As$_{2}$Mg$_{4}$O (I4/mmm) | r2SCAN meta-GGA (remark: doubtful) | hole mass (harmonic mean over directions) 0.385 m_e
BaSn2Te3 (P-3m1) | MS-B86bl | mean electron mass 0.19 m_e
WCo3Al2 (P4/mmm), +1.5% biaxial strain in the (001) plane, other dimensions held | DFT (PBEsol) (remark: without LO-TO splitting) | top optical phonon 375 cm-1
LaInSe2 (Pmn21) | DFT (PBEsol) | energy of formation -1.36 eV/atom
CoP$_{4}$PtW$_{2}$ (P$\bar{3}$m1) | SevenNet-0 (machine-learned potential) (remark: doubtful: it relaxed to a cell whose proportions differ from the given one's by over 8%) | lowest optical phonon at the zone centre (negative if imaginary) 51.90 cm⁻¹
ordered LiInS$_{0.5}$Te$_{1.5}$ (C2) | r2SCAN+D3(BJ)-ATM | mean electron mass 0.26 m_e
ordered LiTa$_{0.5}$Nb$_{0.5}$Se$_{3}$ (R3) | r2SCAN meta-GGA | energy of formation -0.92 eV/atom
C$_{3}$GeSi$_{4}$ (P$\bar{4}$3m), ε$_{biax}$ = +1.5% in the (001) plane | PBEsol+D3(BJ) | energy relative to the unstrained cell 4.616 meV/atom | mean in-plane stress, positive in tension 4.266 GPa
chalcopyrite AgInS2 (I-42d), +4.5% shear strain between [100] and [001] | CHGNet 0.3.0 (machine-learned potential) (remark: without LO-TO splitting) | top optical phonon 238 cm-1
Ge$_{2}$Nb (Fddd) | SOGGA | density of states within about 0.2 eV of the Fermi level 0.445 states/eV per atom
full-Heusler AlMnNi$_{2}$ | DFT (PBEsol) | lowest optical phonon at the zone centre (negative if imaginary) 176.1 cm⁻¹
CrNb$_{2}$V$_{3}$ (Cmmm) | r2SCAN meta-GGA | mean distance from Nb to its 8 nearest neighbours 2.688 Å
M-type O$_{4}$TaY, uniaxially strained by +3% along [100], zero transverse strain | PET-OMAD-S (machine-learned potential) (remark: without LO-TO splitting) | top optical phonon 783 cm-1; vs lab value: unstrained O4TaY (C2/c): highest zone-centre phonon 825 cm⁻¹ (powder, Raman at room temperature)
BeCd$_{4}$Te$_{5}$ (Imm2) | PET-MAD-S 1.6 (machine-learned potential) | energy of formation -0.54 eV/atom
F$_{2}$Se$_{2}$Sr$_{2}$Zn (P$\bar{4}$m2), same cell size and shape as Sr$_{2}$ZnTe$_{2}$F$_{2}$ | evGW@r2SCAN | theoretical smallest direct gap 3.456 eV
B$_{2}$O$_{3}$PbS$_{3}$Zr (P1) | r2SCAN+rVV10 | energy of formation -1.83 eV/atom